DFT results

NaCl-type lanthanum monosulfide by HSEsol → theoretical band gap 0.00 eV [experiment: band gap = 0 eV (a metal, no gap)]
Pb2HfTiO6 (Cm) by MACE-MPA-0 (machine-learned potential) → transverse speed of sound in a polycrystal 2.216 km/s, elastic Debye temperature 301.5 K
Ge3Si4C7 (R3m) by HSE → volume 10.9 Å³ per atom
Ti2Al3 (P4/m) by LAK → density of states within about 0.2 eV of the Fermi level 0.560 states/eV per atom
orthorhombic cadmium diphosphide, under biaxial strain of +2.4% in the (001) plane, other dimensions fixed by HSE → theoretical band gap 2.08 eV [experiment: unstrained CdP2 (phase not stated): band gap = 1.93 eV (approximate)]
ScPdCuGe2 (I-4m2) by r2SCAN+D3(BJ)-ATM → density of states within about 0.2 eV of the Fermi level 0.334 states/eV per atom
Ba2TlTaO6 (Fm-3m), ε_[001] = +1.6%, uniaxial by PET-OMat-S (machine-learned potential) → lowest optical phonon at the zone centre (negative if imaginary) -100.0 cm⁻¹
La3Sn (Pm-3m) by GGA-PBEsol → lattice constant a 4.948 Å, density 7.338 g/cm³, mean distance to the nearest neighbour 3.499 Å [experiment: a = 5.125 Å (diffraction)]
Sr2Ru4Si2AsP (Amm2), ε_[010] = -2%, uniaxial by mBEEF → volume 18.2 Å³ per atom
LaScAl2 (Fm-3m) by PBEsol+SOC → density of states within about 0.2 eV of the Fermi level 0.456 states/eV per atom, mean Fermi velocity 4.257 10⁵ m/s
NaMnSb (P4/nmm), ε_[100] = -0.5%, uniaxial by PBEsol+DMFT → largest lasting moment of a d shell in the paramagnet 4.785 μB, largest instantaneous moment of a d shell 4.808 μB
Cu3Sn (Immm) by SG4 → volume 13.8 Å³ per atom [experiment: Cu3Sn (Cmcm): volume = 14.27 Å³/atom (293 K, diffraction)]